Calculated properties

1. rutile SnO<sub>2</sub> [P4<sub>2</sub>/mnm], N<sub>O</sub> center: hybrid DFT (HSE06) (remark: N_O(+5) can rearrange into a lower defect; N_O(+5) may not be converged; N_O(+4) may not be converged; the host may rearrange around N_O(+4); the host may rearrange around N_O(+5)) trap level E<sub>t</sub> − E<sub>v</sub> (5+/4+) 0.32 eV, trap depth E<sub>c</sub> − E<sub>t</sub> (5+/4+) 2.53 eV
2. FeRh2S4 [Fd-3m], (111) surface, ending in half a plane of Rh over S: DFT (r2SCAN) electron work function 5.66 eV
3. cubic ReO<sub>3</sub>: DFT (r2SCAN) cell volume per atom 13.1 Å³ per atom [lab value: volume = 13.02 Å³/atom (diffraction)]
4. SrO<sub>2</sub> [I4/mmm], V<sub>Sr</sub><sup>0</sup> center, Sr-rich limit: DFT (r2SCAN) E<sub>f</sub> (unrelaxed) 8.32 eV, net magnetic moment change Δμ 2 μB
5. YCuSe2 [C2/m], (100) surface, ending in Cu over Se: DFT (r2SCAN) average surface stress (f<sub>xx</sub> + f<sub>yy</sub>)/2 (positive in tension) -0.1 N/m
6. Ga<sub>4</sub>Ba<sub>3</sub>Si<sub>2</sub> [C2/m], (100) facet, terminated by Ba over Ga and Si and, on the other side, terminated by Ga over Si: DFT (r2SCAN) mean surface excess energy per unit area 0.89 J/m^2, mean tensile surface stress averaged over in-plane directions 0.1 N/m
7. Bi<sub>2</sub>O<sub>5</sub>Te [Aem2], V<sub>O</sub><sup>0</sup> center, 8d site (0.3, 0.16, 0.77), O-rich conditions: r2SCAN+rVV10 formation energy 2.74 eV
8. tetragonal WMgSr<sub>2</sub>O<sub>6</sub>, (001) facet, terminated by half a layer of Sr<sub>2</sub>O<sub>2</sub> over MgWO<sub>4</sub>: DFT (r2SCAN) specific surface energy 1.45 J/m^2